r2SCAN+U predicts that Ba2NiPdO5 in C2/m has an average volume per atom of 15.8 Å3/atom.
r2SCAN+rVV10 predicts that Al₄As₂Se₃ in Fdd2 has an average volume per atom of 23.9 Å3/atom.
HSEsol predicts that Sb₂Te₅Zn₂ in R3̄m has an average volume per atom of 30.6 Å3/atom.
r2SCAN+rVV10 predicts that PtS (platinous sulfide) in R3̄m has an average volume per atom of 18.8 Å3/atom. Experiment gives PtS (P42/mmc) a volume of 18.36 Å³/atom (diffraction).
r²SCAN predicts that NdTa₂Zr₃ in P2₁/m has an average volume per atom of 23.5 Å3/atom.
r²SCAN gives CuNi₇ in Fm3̄m an average volume per atom of 10.6 Å3/atom.
r²SCAN predicts that Al₃Er₂N₅ in Pca2₁ has an average volume per atom of 12.2 Å3/atom.
r²SCAN predicts that Ir₇Mn₁₃ in P4/m has an average volume per atom of 13.9 Å3/atom.
r2SCAN+rVV10 predicts that BiS₄Te in P1 has an average volume per atom of 27.6 Å3/atom.
r2SCAN+rVV10 predicts that Bi₂IrO₅ in Pc has an average volume per atom of 13.8 Å3/atom.
r²SCAN gives Mg₂O₃Zr in R3̄ an average volume per atom of 10.9 Å3/atom.
r²SCAN gives Sr3Ca2O5 in P63/mmc an average volume per atom of 15.7 Å3/atom.